Calculations on hexagonal PuPt₅ [No. 191] with r²SCAN yield a calculated band gap Eg of 0.00 eV.
Calculations on cubic HgCd₃S₄ [No. 215] with r²SCAN+rVV10 yield a G-modulus of 15 GPa and a Young's modulus (Y) of 42 GPa.
With r²SCAN, we obtain for tetragonal ThNi₂Si₂(102) [No. 139] (no spin) a work function Φ of 4.22 eV.
Calculations on NaNd3GeS7 [P63] with r²SCAN yield an electron effective mass of 0.95 m₀.
Calculations on orthorhombic Sr₂Pd₂Sn [No. 43] with r²SCAN+rVV10 yield a calculated band gap Eg of 0.00 eV.
Calculations on monoclinic Y₂Ir₂Ga(101) [No. 15] with r²SCAN yield a work function Φ of 3.63 eV.
Calculations on monoclinic Ca₂MoO₅ [No. 5] with r²SCAN yield a r2SCAN electronic dielectric constant of 3.54.
With r²SCAN, we obtain for hexagonal WNiP₂ [No. 194] a density of 9.42 g/cc, a decomposition energy ΔEd (compound minus competing phases) of -46 meV atom⁻¹, a cohesive energy of 5.36 eV/atom and a DOS(EF) of 0.24 per eV per atom.
Calculations on monoclinic BiMgSe₂I [No. 12] with r²SCAN yield a magnetic moment of 0.00 μB/atom.
With the study of a defect in DD-RSH-CAM (with r²SCAN's lattice and size correction), we obtain for an Al dopant on a Ti site (AlTi) in cubic TiSiO₄ (titanium orthosilicate) [No. 216] a DD-RSH-CAM donor transition level below the conduction band minimum of 7.17 eV, a defect acceptor level above the VBM (DD-RSH-CAM) of 3.55 eV and a distance of the deepest charge transition level from the closer band edge, calculated with DD-RSH-CAM of 3.55 eV.
With r²SCANh, we obtain for orthorhombic Cu₃SbSe₄ [No. 31] a formation energy of -0.26 eV/atom. When Cu3SbSe4 (I-42m) is measured, the formation enthalpy is -178.6 kJ/mol (298 K, EMF).
Calculations on orthorhombic Ba₄FeTaO₈ [No. 65] with HSE06 yield a calculated band gap Eg of 3.17 eV.
With HSE06+D3, we obtain for cubic Hf₃Ni₃Sb₄ [No. 220] a calculated minimum direct energy gap of 1.06 eV, a density of 11.37 g/cc and a decomposition energy ΔEd (compound minus competing phases) of -60 meV atom⁻¹.
Calculations on BiAsSe3 [R3m] with HSE06 yield a calculated band gap Eg of 0.57 eV.
Calculations on the (01-15) surface of Re4As6Se3 [R3m] with r²SCAN+rVV10 yield a surface energy σ of 1.31 J/m^2.
With r²SCAN, we obtain for tetragonal VNi₅Cu₂ [No. 139] a Wulff shape elongation of 1, a Wulff shape flatness of 1.2, a weighted surface energy γ̄ (Wulff shape) of 2.276 J/m^2, an energy of formation of a 5 nm nanocrystal of 0.107 eV/atom and an equilibrium morphology sphericity of 0.94.
With r²SCAN, we obtain for monoclinic Ca₃Ga₂O₆(100) [No. 14] an ionisation energy of 4.18 eV.
With mBJ, we obtain for hexagonal CrN₂ (chromium dinitride) [No. 194] a calculated difference between the lowest direct gap and the fundamental band gap in mBJ of 0.00 eV.
With the study of a defect (r²SCAN+rVV10, against HSE06's band edges), we obtain for interstitial Br in Zn2Sn2SbP3 [C2] an E_f(defect) at EF = (EV + EC)/2 for the most favorable chemical potentials of 3.31 eV and a formation energy of the interstitial with the Fermi level at midgap, referenced to the pure element of 1.95 eV.
With r²SCAN, we obtain for orthorhombic TiMoGe(101) [No. 62] a work function Φ of 4.05 eV.
With r²SCAN+rVV10, we obtain for half-Heusler LiInGe [F-43m] a Wulff shape elongation of 1, a Wulff shape flatness of 1, a weighted surface energy γ̄ (Wulff shape) of 0.836 J/m^2, an energy of formation of a 5 nm nanocrystal of -0.180 eV/atom and an equilibrium morphology sphericity of 0.94.
Calculations on cubic strontium stannate with r²SCAN yield a formation energy of -2.45 eV/atom.
With r²SCAN+rVV10, we obtain for rhombohedral Zn₄Se₃S [No. 160] a density of 5.09 g/cc, a decomposition energy ΔEd (compound minus competing phases) of 9 meV atom⁻¹ and a cohesive energy of 3.09 eV/atom.
Calculations on the (001) surface of Pd3B [Pnma] with RPBE yield a surface energy σ of 1.07 J/m^2.
Calculations on Nb3N2 [Immm] with r²SCAN+rVV10 yield a volume of 12.3 Å3/atom.
Calculations on MgRuO4 [P2/c] with HSE06 yield a calculated band gap Eg of 1.37 eV.
With HSE06, we obtain for monoclinic PrVO₄ (praseodymium orthovanadate) [No. 14] (remark: 4f levels left out) a calculated minimum direct energy gap of 5.20 eV. As measured, PrVO4 (I41/amd) has a band gap of 3.06 eV (optical absorption).
With r²SCAN+U, we obtain for triclinic Sr₁₆Co₇MnTe₈O₄₈ [No. 2] a bulk modulus B of 138 GPa.
Calculations on monoclinic TaSe₄ [No. 15] with r²SCAN+rVV10 yield a G-modulus of 17 GPa and a Young's modulus (Y) of 43 GPa.
With HSE06+D3, we obtain for Er3Cu3Sb4 [I-43d] a formation energy of -0.91 eV/atom.
With r²SCAN, we obtain for the (111) surface of Hf10Ga3Sb3 [Fmm2] a surface energy σ of 1.66 J/m^2.
Calculations on orthorhombic Sc₃AlB₄ [No. 47] with r²SCAN yield a density of 3.50 g/cc, a decomposition energy ΔEd (compound minus competing phases) of 36 meV atom⁻¹, a cohesive energy of 5.82 eV/atom and a DOS(EF) of 0.26 per eV per atom.